Calculated properties

formula, symmetry, system, functional, result, expt.
chalcopyrite InAgS2, I-42d, -, an optimally tuned hybrid with spin-orbit coupling, calculated band gap Eg 1.77 eV, band gap 1.87 eV (tetragonal chalcopyrite)
MgMnN2, Fd-3m, -, r²SCAN, ΔHf -0.85 eV atom⁻¹, -
CuUPO, P4/nmm, -, r²SCAN+rVV10, net magnetization 0.00 μ_B/atom, -
CrSrSb, P4/nmm, -, r²SCAN+rVV10, net magnetization 0.00 μ_B/atom, -
Mn9Li2O16, P-4, -, r²SCAN+U, calculated band gap Eg 0.71 eV, -
VRhO4, P2_1, "gap: HSE06, wavelength: 589, thickness: 500", "r²SCAN with independent particles and HSE06's gap, at long wavelengths", independent-particle refractive index in the long-wavelength limit 3.35; IPA birefringence Δn(0) in the static limit 0.551, -
Tl2TcF6, P-3m1, -, r²SCAN+rVV10, ΔHf -2.35 eV atom⁻¹, -
AgSO4, C2/c, -, HSE, calculated band gap Eg 2.19 eV, -
BSCl, Amm2, -, rev-vdW-DF2, net magnetization 0.00 μ_B/atom, -
Mn3O7, P-1, -, r²SCAN+U, calculated band gap Eg 0.78 eV, -
MgSb2O6, P-31m, -, HSE, ΔHf -1.72 eV atom⁻¹, "MgSb2O6 (bystromite (tetragonal), P42/mnm): formation enthalpy -1743 kJ/mol (powder, 298.15 K, high-temperature oxide melt solution calorimetry)"
In2BaTe4, Cccm, temperature: 300, Boltzmann equation in r²SCAN, "orientation-averaged phonon thermal conductivity at 300 K from r²SCAN Boltzmann transport calculations 1.25 W m-1 K-1; smallest principal value of the lattice thermal conductivity tensor at 300 K from the Boltzmann transport equation with r²SCAN 0.98 W m-1 K-1; lattice thermal conductivity anisotropy ratio κ_max/κ_min at 300 K (BTE, r2SCAN) 1.83; average phonon linewidth-to-frequency ratio at 300 K from the Boltzmann transport equation with r2SCAN 1.8 %; proportion of κL due to wave-like phonon tunnelling at 300 K (Boltzmann equation, r2SCAN) 5 %", -